Crystal; Space group; observed; Method; ΔH_f [eV atom⁻¹]
PdHf; Cmcm; formation enthalpy -134.8 kJ/mol (high-temperature mixing calorimetry at 1400 K); r²SCAN; -0.68
alpha-quartz-type GaAsO4; P3121; formation enthalpy -240.6 kcal/mol (298 K); r²SCAN; -1.65
Na4O(SO4); I-4; -; r²SCAN; -1.69
Pd2P; P-62m; -; r²SCAN; -0.43